Computed values

ordered In₀.₄Ga₀.₄Al₀.₂As (I-4m2, No. 119) by DFT (PBEsol) → lowest optical phonon at the zone centre (negative if imaginary) 45.73 cm⁻¹
ordered Na₀.₅Li₀.₅InSe₂ (I-4, No. 82), lattice parameters set to NaLiGa₂Se₄ values by SCAN → theoretical smallest direct gap 2.163 eV
ordered Cd₀.₂₅Zn₀.₇₅Se (Pm, No. 6) by WC → theoretical smallest direct gap 0.806 eV; vs observed: Cd0.25Zn0.75Se (alloy, F-43m): band gap 2.46 eV (film, 15 K, photoluminescence)
MgCd2InPd6Si2 (R3m) by DFT (PBEsol) → density of states within about 0.4 eV of the Fermi level 0.362 states/eV per atom, shear modulus (Hill average) 46.70 GPa, Young's modulus (Hill average) 126.4 GPa, elastic constant C11 202.2 GPa, elastic constant C12 107.1 GPa, elastic constant C13 106.6 GPa
MgPb2SnSe3S (Pm) by MACE-MPA-0 (machine-learned potential) → bulk modulus 36 GPa
AlTiZnGa (Pmmm, No. 47) by AM05 → volume 14.7 Å³/atom
ordered Mo₀.₇₅W₀.₂₅O₃ (P1, No. 1) by DFT (r2SCAN) → theoretical band gap 2.12 eV
ZnSe (zinc selenide) (R3m, No. 160), -2% equibiaxial strain in (0001) by DFT (r2SCAN) → volume 22.1 Å³/atom; vs observed: unstrained ZnSe (F-43m): volume 22.55 Å³/atom (diffraction)
NaYSSe (R3m) by LMBJ → mean electron effective mass 0.65 m_e
Ni2AuSi (P4/mmm) by hybrid DFT (HSE06) → elastic Debye temperature 313.7 K
Y2Ru2Zn (Immm), +3.6% shear strain between [010] and [100] by hybrid DFT (HSE06) (remark: without LO-TO splitting) → highest zone-center phonon frequency 208 cm-1
Nb₂WB₆ (R-3m, No. 166) by optB88-vdW → density of states within about 0.4 eV of the Fermi level 0.400 states/eV per atom
La3Au3BiSbPH3 (R3) by SevenNet-0+D3(BJ) (machine-learned potential) → formation energy -0.74 eV/atom
HfWMo₂S₈ (C2, No. 5) by r2SCAN+rVV10 → volume 19.0 Å³/atom
ZrNi₆Al (P4/mmm, No. 123), at 8 GPa by DFT (PBEsol) → volume 11.3 Å³/atom
PdNiO2 (R-3m), +1% biaxial strain in the (0001) plane, other dimensions held by DFT (PBEsol) → density of states within about 0.2 eV of the Fermi level 0.621 states/eV per atom, mean Fermi velocity 3.076 10⁵ m/s, energy relative to the unstrained cell 2.585 meV/atom, mean in-plane stress, positive in tension 3.846 GPa
ordered Hg₀.₂₅Cd₀.₇₅S₀.₂₅Te₀.₇₅ (P3m1, No. 156) by MS-B86bl → formation energy -0.39 eV/atom
PdB (Cmcm, No. 63), lattice parameters set to NiB values by DFT (r2SCAN) → density of states within about 0.2 eV of the Fermi level 0.203 states/eV per atom, mean Fermi velocity 7.390 10⁵ m/s
LuMo5 (P4/mmm) by DFT (r2SCAN) → density of states within about 0.2 eV of the Fermi level 0.728 states/eV per atom
WSe₃ (tungsten triselenide) (Im-3, No. 204), -3% equibiaxial strain in (001) by DFT (PBEsol) → lowest optical phonon at the zone centre (negative if imaginary) 89.54 cm⁻¹
CaAl₄ (I4/mmm, No. 139) by hybrid DFT (HSE06) → volume 21.1 Å³/atom
PdTa₂S₄Se₂ (C2/m, No. 12) by DFT (r2SCAN) → density of states within about 0.4 eV of the Fermi level 0.144 states/eV per atom
TaTiMo₄ (P-3m1, No. 164) by hybrid DFT (HSE06) (remark: doubtful: it includes the strain energy of another functional's geometry) → formation energy -0.09 eV/atom
ZrRu₂Si (Fm-3m, No. 225) by DFT (r2SCAN) → lowest optical phonon at the zone centre (negative if imaginary) 218.5 cm⁻¹, mean lattice thermal conductivity at 300 K 15.93 W/(m K), mean lattice thermal conductivity at 300 K with a single isotope of each element 18.04 W/(m K)
Ge₃N₄ (germanium nitride) (I-43d, No. 220) by PET-MAD-S 1.6 (machine-learned potential) → volume 11.2 Å³/atom
Ru₂RhAl (P2/m, No. 10) by DFT (r2SCAN) → theoretical band gap 0.00 eV
Cd2SiTe4 (I-42m) by r2SCAN+D4 → lowest optical phonon at the zone centre (negative if imaginary) 43.54 cm⁻¹, mean electronic relative permittivity 7.415, long-wavelength refractive index (mean over directions) 2.723, birefringence (extraordinary less ordinary index) -0.004
GaS (gallium(II) sulfide) (R-3m, No. 166), [11-20]–[0001] shear strain: +0.75% by rVV10 → lowest optical phonon at the zone centre (negative if imaginary) 70.90 cm⁻¹
ordered Ge₀.₅Sn₀.₅S₁.₅Te₀.₅ (P3m1, No. 156), -0.5% equibiaxial strain in (0001) by r2SCAN+D3(BJ) → lattice constant a 3.600 Å, density 5.015 g/cm³, mean distance to the nearest neighbour 2.569 Å, shortest distance from Sn to its first shell of neighbours 2.550 Å, longest distance from Sn to its first shell of neighbours 2.550 Å
Cr₂MoRh₆Pt₃ (C2/m, No. 12) by DFT (LDA) → density of states within about 0.4 eV of the Fermi level 1.056 states/eV per atom, spin polarisation near the Fermi level 37.91 %, largest spin moment on one atom 2.471 μB
In₂GeCl₂Br₂ (Immm, No. 71) by M08-HX → theoretical smallest direct gap 4.492 eV
ceria (CeO₂), ε_[001] = +0.75%, uniaxial by DFT (r2SCAN) → volume 13.4 Å³/atom; vs observed: unstrained CeO2 (Fm-3m): volume 13.18 Å³/atom (298 K, diffraction)